Crystal	Space group	Case	Functional	Remark	Result	expt.
chalcopyrite CdGeP2	-	-	optB88-vdW	-	length of lattice vector a 5.800 Å; lattice parameter c 10.950 Å	a = 5.741, c = 10.775 Å (chalcopyrite, 298 K)
bütschliite K2Ca(CO3)2	-	-	PBE0	-	G_iso 23.4 GPa; effective isotropic Young modulus Y 59.9 GPa; orientation-averaged Poisson's ratio 0.280; C11 117 GPa; C12 35.0 GPa; C13 24.4 GPa	-
β-K2SO4-type Tl2SeO4	-	-	PBEsol	it relaxed far from the starting structure	average volume per atom 18.5 Å³/atom	volume = 18.84 Å³/atom (291 K, diffraction)
B11 TiAu	P4/nmm	on the r2SCAN structure	RPA	-	atomization energy per atom 4.38 eV per atom	-